Formula & Space group & System & Method & Remark & Volume per atom [Å3/atom] & measured \\
\hline
Al$_{2}$CS & P3m1 & biaxial ε$_{∥}$ = -2.4%, (11$\bar{2}$0) plane & GGA-PBEsol & - & 14.9 & - \\
cubic CdF$_{3}$K & - & - & DFT-LDA & - & 15.9 & CdF3K (Pnma): volume 16.13 Å³/atom (diffraction) \\
chalcopyrite MgN$_{2}$Si & I$\bar{4}$2d & - & r²SCAN & - & 10.5 & - \\
CsCl-type AgLa & Pm-3m & +2% biaxial strain in the (001) plane & PET-MAD-S 1.6 (machine-learned potential) & - & 27.4 & unstrained AgLa (Pm-3m): volume 26.58 Å³/atom (diffraction) \\
Co$_{2}$Pt$_{2}$Zr & I4/mmm & - & MACE-MPA-0 (machine-learned potential) & - & 16.1 & - \\
NbO$_{4}$Y & P$\bar{4}$m2 & - & MACE-MPA-0 (machine-learned potential) & - & 11.8 & NbO4Y (C2/c): volume 12.22 Å³/atom (diffraction) \\
As$_{3}$Ga$_{2}$In$_{3}$N$_{2}$ & R3m & - & SevenNet-0 (machine-learned potential) & - & 21.8 & - \\
AgHfS$_{2}$ & R3m & - & SevenNet-l3i5 (machine-learned potential) & - & 19.5 & - \\
AlInN$_{4}$Sc$_{2}$ & R$\bar{3}$m & - & PET-OMat-S+D3(BJ) (machine-learned potential) & - & 10.8 & - \\
H$_{2}$InMgN & P$\bar{6}$m2 & - & rev-vdW-DF2 & - & 18.9 & - \\
BCdZn$_{3}$ & P6/mmm & pressurized to 6 GPa & GGA-PBE & - & 14.3 & - \\
Mg2ZnO3 & I4/mmm & -0.75% biaxial strain in the (001) plane & DFT-LDA & - & 9.3 & - \\
SbVSe4 & P-6m2 & -0.5% uniaxial strain along [11-20] & PBE+D3(BJ) & - & 22.2 & - \\
Co$_{4}$GeSi$_{3}$ & Pm & - & PET-OMat-S (machine-learned potential) & - & 12.1 & - \\
EuTe & Fm$\bar{3}$m & - & MACE-MPA-0 (machine-learned potential) & - & 34.7 & volume 35.68 Å³/atom (diffraction) \\
trigonal Se & P3$_{1}$21 & - & GGA-PBE & doubtful & 29.0 & volume 27.26 Å³/atom (diffraction) \\
Co$_{3}$Cu$_{3}$Ni$_{4}$ & P3m1 & biaxial ε$_{∥}$ = +2%, (0001) plane & GGA-PBEsol & - & 11.0 & - \\
NbO$_{5}$Ta & C2/m & pressurized to 2 GPa & r²SCAN & - & 13.7 & - \\
BiNi$_{2}$Sn & P$\bar{6}$m2 & pressurized to 8 GPa & SevenNet-l3i5 (machine-learned potential) & - & 17.4 & - \\
Co$_{2}$NiRuSi$_{8}$ & R3m & - & PET-OMat-S (machine-learned potential) & - & 13.5 & - \\
CCdSeZr & P3m1 & ε_[0001] = +2%, uniaxial & PBE+D2 & - & 22.4 & - \\
L10 NiCu & P4/mmm & - & MEAM (force field) & - & 11.4 & - \\
N$_{2}$OSi$_{2}$ & Cmc2$_{1}$ & ε_[001] = -1%, uniaxial & GGA-PBEsol & - & 11.9 & unstrained N2OSi2 (Cmc21): volume 11.76 Å³/atom (diffraction) \\
AsGa & - & ε_[111] = -4.5%, uniaxial & PET-OMAD-S (machine-learned potential) & - & 22.1 & unstrained AsGa (F-43m): volume 22.59 Å³/atom (diffraction) \\
LiZnN & F-43m & -0.8% biaxial strain in the (110) plane & CHGNet 0.3.0 (machine-learned potential) & - & 9.9 & unstrained LiZnN (F-43m): volume 9.67 Å³/atom (diffraction) \\
rock-salt KBr & Fm-3m & at 2 GPa & MACE-MPA-0 (machine-learned potential) & - & 33.7 & KBr (Fm-3m) at ambient pressure: volume 35.69 Å³/atom (diffraction) \\
AsBa$_{2}$Cl$_{2}$Cs & P$\bar{6}$m2 & ε_[11$\bar{2}$0] = +1.5%, uniaxial & GGA-PBE & - & 39.9 & - \\
BiCs$_{2}$F$_{6}$Tl & Fm$\bar{3}$m & - & AM05 & - & 23.9 & volume 23.01 Å³/atom (diffraction) \\
In2TeS & P21/m & - & DFT-LDA & - & 26.6 & - \\
18R-SZn & R3m & R3m starting geometry (form 1) & GGA-PBE & - & 20.2 & SZn (16-layer polytype, P63mc): volume 19.78 Å³/atom (diffraction) \\
CMoNTi & P3m1 & ε_[0001] = +1%, uniaxial & GGA-PBEsol & - & 10.1 & - \\
HfSe$_{8}$TiZr$_{2}$ & R3m & pressurized to 2 GPa & GGA-PBEsol & - & 20.2 & - \\